Computed values

Crystal  Symmetry  System  Functional  Remark  Result  lab value
(112̄0)-oriented Cu₄Ag₂Pt surface  R3m  film thickness 5.4 Å  r2SCAN  -  mean distance to the nearest neighbour 2.513 Å; distance between the film's outermost nuclei 4.378 Å; shortest distance between two atoms 2.406 Å  -
Pd6AuZn2  Fmmm  (001) surface, 12.0 Å film  HSE06  -  density of states within about 0.2 eV of the Fermi level 0.339 states/eV per atom  -
Hf2ZrNbN3  R3m  (11-20) surface, 4.8 Å film  BEEF-vdW  -  work function 3.60 eV  -
ordered Hg₀.₂Zn₀.₈S₀.₂Te₀.₈  Cm  neutral Zn vacancy (V_Zn) (next to 1 S), relative to the pure elements, supercell of 30 atoms  r2SCAN+SOC  doubtful: it includes the strain energy of another functional's geometry  defect formation energy 2.58 eV  -
MgCN2  R-3m  -  HSE06  -  lattice constant a 3.275 Å; lattice constant c 14.09 Å; density 2.448 g/cm³; mean distance to the nearest neighbour 1.465 Å; mean distance from Mg to its 6 nearest neighbours 2.203 Å  a = 3.273, c = 14.128 Å (powder X-ray diffraction)
ordered Hf₀.₈Zr₀.₂Fe  P4/mmm  -  MACE-MPA-0 (machine-learned potential)  -  energy of formation -0.29 eV per atom  -
Nb2CSSe  P3m1  sheet, 1 layer  r2SCAN+D3(BJ)  -  mean distance to the nearest neighbour 2.362 Å; height between the outermost atoms 5.764 Å; lattice constant a 3.296 Å  -
Pd₂Pt₉Ti  P4/mmm  In atom occupying a Pd lattice site (In_Pd), site fraction 1/4  LDA  doubtful: it includes the strain energy of another functional's geometry  substitution energy -1.20 eV  -